1. L10 AuAg [P4/mmm], +1.5% uniaxial strain along [100]: EAM (force field) mean atomic volume 17 Å³ per atom
2. Nb3O8Ti [P2/m], +0.75% axial strain in the [001] direction: GGA-PBEsol mean atomic volume 11 Å³ per atom
3. CoMnNi3Pd3 [P-4m2], ε_biax = -3% in the (001) plane: GGA-PBE mean atomic volume 13 Å³ per atom
4. hexagonal B2Mg, +1.5% axial strain in the [1-100] direction: PBE+D4 mean atomic volume 10 Å³ per atom [lab value: unstrained B2Mg (P6/mmm): volume 9.68 Å³/atom (diffraction)]
5. ordered Na0.5Li0.5Se [P3m1]: PET-OMAD-S+D3(BJ) (machine-learned potential) mean atomic volume 21 Å³ per atom
6. Cs2LiS4V [Fddd], -1.2% axial strain in the [010] direction: GGA-PBEsol mean atomic volume 30 Å³ per atom [lab value: unstrained Cs2LiS4V (Fddd): volume 29.98 Å³/atom (diffraction)]
7. beta-Sn3N4 [P63/m], -3% uniaxial strain along [0001]: PET-MAD-S 1.6 (machine-learned potential) mean atomic volume 17 Å³ per atom
8. CuFInN [P3m1]: MS2 mean atomic volume 15 Å³ per atom
9. CuInO2 [R3m]: GGA-PBE mean atomic volume 14 Å³ per atom [lab value: CuInO2 (R-3m): volume 13.60 Å³/atom (diffraction)]
10. FeMn [P4/mmm]: SevenNet-0 (machine-learned potential) mean atomic volume 11 Å³ per atom
11. Al3Ga2InN6 [Cm], -0.5% axial strain in the [001] direction: PET-OMAD-S (machine-learned potential) mean atomic volume 12 Å³ per atom
12. LaSbFe2O6 [R32]: GGA-PBEsol mean atomic volume 11 Å³ per atom